Computed values

## Sn3O4 in P21/c, W substituting for Sn (6-fold site), 1 in 12
mBEEF results
remark: doubtful: the moment doesn't fit the electron count, so bands are partly filled on this k-mesh
computed largest Eg near the Fermi energy: 1.416 eV
computed energy separation between the highest filled and lowest empty states: 0.000 eV
lab value: Sn3O4 (P21/c): band gap 2.61 eV (nanostructure, diffuse reflectance)

## S6Se4Sn3Ti2 in P-1, substitutional chlorine on the sulfur site (next to 1 Ti), 1/12 substitution
BEEF-vdW results
density of electronic states g(E) within roughly 0.4 eV on either side of the Fermi level: 0.168 states/eV per atom

## La2CuAl6Si4 in R-3m, (10-11) surface, 7.2 Å film
DFT (r2SCAN) results
mean nearest-neighbour distance: 2.528 Å
slab thickness d between the centres of the outermost atoms: 6.361 Å
shortest nearest-neighbor distance: 2.400 Å

## MgAg2Cu in I-4m2
v2-sregTM results
density of electronic states g(E) within roughly 0.2 eV on either side of the Fermi level: 0.295 states/eV per atom
mean Fermi velocity ⟨vF⟩: 12.12 10⁵ m/s

## BaCu2InS4 (barium copper indium sulfide) in I-42m, substitutional gallium on the indium site, 1/4 substitution
HISS results
density of electronic states g(E) within roughly 0.4 eV on either side of the Fermi level: 0.282 states/eV per atom

## intermetallic TiMo5Pt2 in P-4m2, neutral titanium vacancy, 32-atom supercell, elemental reference states
r2SCAN+D3(BJ)+SOC results
remark: doubtful: it includes the strain energy of another functional's geometry
ΔEf: 3.75 eV

## Sr2GaTaO6 in Fm-3m, S substituting for O, 1 in 18
DFT (r2SCAN) results
remark: doubtful: the cell's symmetry or starting geometry may have kept it from a lower structure
energy of substitution: 4.31 eV

## ZrTiSnS6 (zirconium titanium tin sulfide) in P3m1, neutral titanium vacancy, 36-atom supercell, elemental reference states
r2SCAN+rVV10 results
remark: doubtful: it includes the strain energy of another functional's geometry
ΔEf: 8.16 eV